First-principles data

Calculations on monoclinic MgNa₂GeO₄ (space group No. 12) with PBEsol yield a V/N of 10.3 Å^3/atom.
Calculations on rhombohedral PbHg₂GeO₆ (space group No. 148) (1 + 1 superlattice) with MACE-MPA-0 (machine-learned potential) yield a V/N of 13.0 Å^3/atom.
In the lab, Pd (Fm-3m) shows a volume of 14.71 Å³/atom (diffraction). Calculations on face-centered cubic Pd with RPBE yield a V/N of 15.7 Å^3/atom.
Calculations on PtPdSi (space group I-4m2) with MACE-MPA-0 (machine-learned potential) (remark: doubtful) yield a V/N of 15.6 Å^3/atom.
Calculations on tetragonal In₂EuSiGe (space group No. 99) (1 + 1 superlattice) with PET-OMat-S (machine-learned potential) yield a V/N of 29.8 Å^3/atom.
When GaN (P63mc) is measured, the volume is 11.52 Å³/atom (diffraction). Calculations on wurtzite GaN (space group No. 186) with PBE yield a V/N of 11.8 Å^3/atom.
With r2SCAN, we obtain for tetragonal LiRbSe (space group No. 129) a V/N of 26.5 Å^3/atom.
Calculations on InGa2N3 (space group Imm2) with PET-MAD-S 1.6 (machine-learned potential) yield a V/N of 12.6 Å^3/atom.
With PET-OMat-S (machine-learned potential), we obtain for monoclinic BiSn₂Ni₃Sb (space group No. 8) (1 + 1 superlattice) a V/N of 19.1 Å^3/atom.
As measured, RbBr (Fm-3m) has a volume of 40.65 Å³/atom (diffraction). With r2SCAN, we obtain for CsCl-type RbBr (space group Pm-3m) a V/N of 35.2 Å^3/atom.
Calculations on Zn2SeS (space group P3m1) (4 + 4 superlattice) with Stillinger-Weber (force field) yield a V/N of 21.3 Å^3/atom.
With PBE+D3(BJ), we obtain for VSe2 (space group P-3m1) (remark: not the ground state) a V/N of 18.8 Å^3/atom.
With PET-OMat-S (machine-learned potential), we obtain for trigonal TiTaCN (space group No. 156) a V/N of 11.0 Å^3/atom.
With AM05, we obtain for LiAgF (space group P2/m) (1 + 1 superlattice) a V/N of 13.2 Å^3/atom.
Calculations on orthorhombic AlGa₃Sb₂As₂ (space group No. 38) (1 + 1 superlattice) with PET-MAD-S 1.6 (machine-learned potential) yield a V/N of 25.8 Å^3/atom.
Calculations on V2TaTiC4 (space group P2/m) (1 + 1 superlattice) with SevenNet-l3i5 (machine-learned potential) yield a V/N of 9.9 Å^3/atom.
Calculations on rhombohedral In₂SbBi (space group No. 160) with PBEsol yield a V/N of 36.2 Å^3/atom.
Calculations on orthorhombic Cr₄CN₃ (space group No. 65) with PBEsol (remark: not the ground state) yield a V/N of 8.3 Å^3/atom.
With WC, we obtain for monoclinic Mg₃CdS₄ (space group No. 8) a V/N of 23.6 Å^3/atom.
With CHGNet 0.3.0 (machine-learned potential), we obtain for hexagonal PtIr (space group No. 187) (1 + 1 superlattice) a V/N of 15.1 Å^3/atom.
With PBEsol, we obtain for rhombohedral CdPb₃Se₂S₂ (space group No. 166) (4 + 4 superlattice) a V/N of 25.4 Å^3/atom.
Calculations on tetragonal Ru₂TaTi (space group No. 123) with MACE-MPA-0 (machine-learned potential) yield a V/N of 15.2 Å^3/atom.
Calculations on rhombohedral ZrHfH₄ (space group No. 166) with PBEsol yield a V/N of 8.8 Å^3/atom.
With PBEsol, we obtain for cubic SnSiO₄ (space group No. 216) a V/N of 22.4 Å^3/atom.
With r²SCAN+SOC, we obtain for ThNCl (space group P4/nmm) a V/N of 19.5 Å^3/atom.
With PET-OMat-S+D3(BJ) (machine-learned potential), we obtain for Ba3NBi (space group P63/mmc) a V/N of 34.1 Å^3/atom.
Calculations on orthorhombic TiTa₃ (space group No. 65) with LDA yield a V/N of 16.8 Å^3/atom.
Calculations on orthorhombic SiGe (space group No. 51) (4 + 4 superlattice) with LDA yield a V/N of 20.8 Å^3/atom.
Calculations on WTiO4 (space group Cmmm) with PBE yield a V/N of 11.1 Å^3/atom.
With PBEsol, we obtain for cubic Cs₂Se (space group No. 225) a V/N of 47.7 Å^3/atom.
When NiB (Cmcm) is measured, the volume is 8.02 Å³/atom (diffraction). With MACE-MPA-0 (machine-learned potential), we obtain for orthorhombic NiB (space group No. 63) a V/N of 7.9 Å^3/atom.
With PBEsol, we obtain for trigonal Nb₂Ti₂ZrHfN₆ (space group No. 156) (2 + 2 superlattice) a V/N of 10.5 Å^3/atom.